Computed values

tetragonal Mn3Fe (space group P4/mmm); r2SCAN meta-GGA; average volume per atom: 13.1 A^3/atom
cubic Cs2AuAs (space group Fm-3m); GGA-PBE; average volume per atom: 42.7 A^3/atom
monoclinic KAu2SbP2 (space group C2/c); r2SCAN+rVV10; average volume per atom: 23.8 A^3/atom
TiCl3 (space group P-1); r2SCAN+rVV10; average volume per atom: 23.3 A^3/atom [lab value: TiCl3 (R-3): volume 24.04 Å³/atom (diffraction)]
kusachiite (copper bismuthate); r2SCAN+rVV10; average volume per atom: 14.7 A^3/atom [lab value: volume 14.96 Å³/atom (75 K, diffraction)]
cubic Cs2NaGaF6 (space group Fm-3m); r2SCAN meta-GGA; average volume per atom: 16.3 A^3/atom
hexagonal DyIrSb (space group P-62m); GGA-PBE; average volume per atom: 21.4 A^3/atom
orthorhombic YbHfO3 (space group Pnma); HSE06 hybrid DFT; average volume per atom: 12.9 A^3/atom